HSE06 run on MgZnO2 [R3m] finished: calculated E_g (direct) = 3.207 eV [experiment: MgZnO2 (alloy, P63mc): band gap 4.5 eV (film)]
MACE-MPA-0 (machine-learned potential) run on hafnium germanate [No. 119] (remark: without LO-TO splitting) finished: ω_max(Γ) = 698 cm-1
RPBE run on ordered PdGe0.5Si0.5 [No. 11], uniaxial strain ∥ [010]: +1.5% finished: DOS within ~0.2 eV of E_F = 0.275 states/eV per atom
LDA run on PbTi2SiO8 [No. 156] finished: volume = 23.3 Å^3/atom
GFN1-xTB (tight binding) run on Pb8S2Se3Te3 [No. 25], uniaxial strain ∥ [001]: +2% finished: volume = 28.3 Å^3/atom
PBE run on half-Heusler ScNiSb (remark: doubtful: the gap is so narrow that the bands may be inverted) finished: average electron effective mass = 0.82 m_e
PBE run on Mn5Se8 [No. 12] finished: DOS within ~0.4 eV of E_F = 0.487 states/eV per atom, near-E_F spin polarization = 15.66 %, maximum local spin moment = 4.066 Bohr magnetons
PBE run on manganese disulfide [No. 58] finished: a = 4.682 angstrom, cell length b = 5.563 angstrom, cell length c = 3.265 angstrom, density ρ = 4.649 g/cc, mean nearest-neighbour distance = 2.247 angstrom, shortest S–neighbor distance in the first coordination shell = 2.247 angstrom [experiment: MnS2 (hauerite (pyrite type), Pa-3): density 3.463 g/cm³ (natural mineral, specific gravity)]
r2SCAN run on In3GaAl2N6 [No. 8], biaxially strained by -1.2% in the (001) plane finished: average electron effective mass = 0.17 m_e
Tersoff (force field) run on ordered Si0.5Ge0.5 [No. 8], pressure: 3 GPa finished: volume = 21.6 Å^3/atom
LAK run on CsPbI3 [P4/mbm] finished: hole effective mass m_h* harmonically averaged over directions = 0.244 m_e
PBEsol run on gallium(II) telluride, ultrathin sheet, uniaxial strain of +1% in the sheet plane, transverse to the shortest primitive vector finished: average electron effective mass = 0.27 m_e